Simulation summary

Pt6B (C2/c) was studied in DFT (r2SCAN), where its ΔEf equals -0.10 eV atom⁻¹.

Within DFT (r2SCAN), wurtzstannite CdCu2GeS4 is found to have a ΔEf of -0.52 eV atom⁻¹.

Within DFT (r2SCAN), AgBa2O3 (Pbcm) is found to have a ΔEf of -2.03 eV atom⁻¹.

Within DFT (r2SCAN), RhBi3Ag20F32 (I-42m) is found to have a ΔEf of -1.49 eV atom⁻¹.

Within DFT (r2SCAN), Ta2O5 (Pnma) is found to have a ΔEf of -3.02 eV atom⁻¹. When Ta2O5 (orthorhombic) is measured, the formation enthalpy is -2048 kJ/mol.

Pd14MnAgS16 (C2) was studied in DFT (r2SCAN), where its ΔEf equals -0.46 eV atom⁻¹.

Within DFT (r2SCAN), SnRu2LaN (Cmcm) is found to have a ΔEf of -0.56 eV atom⁻¹.

Ir8Sc7Cu15O30 (C2/m) was studied in hybrid DFT (HSE06), where its ΔEf equals -1.48 eV atom⁻¹.

MoIrB (P63mc) was studied in DFT (r2SCAN), where its ΔEf equals -0.22 eV atom⁻¹.

NaMg6AlGe3O14HF (P-1) was studied in DFT (r2SCAN), where its ΔEf equals -2.56 eV atom⁻¹.

Within hybrid DFT (HSE06), Ta2Ti2Ba3O12 (Pn-3m) is found to have a ΔEf of -3.12 eV atom⁻¹.

GdPaSn2V8O28 (P-1) was studied in DFT (r2SCAN), where its ΔEf equals -2.62 eV atom⁻¹.

Within HSE06+D3, Cd2Li2S3 (R-3m) is found to have a ΔEf of -1.06 eV atom⁻¹.

Within DFT (r2SCAN), Mg2AsBr (R-3m) is found to have a ΔEf of -1.03 eV atom⁻¹.

CoLaO3 (Pnma) was studied in r2SCAN+U, where its ΔEf equals -2.54 eV atom⁻¹. In the lab, CoLaO3 (R-3c) shows a formation enthalpy of -1232 kJ/mol (powder, 298.15 K, acid solution calorimetry).

NaCdIn3P6S18 (R3) was studied in r2SCAN+rVV10, where its ΔEf equals -0.56 eV atom⁻¹.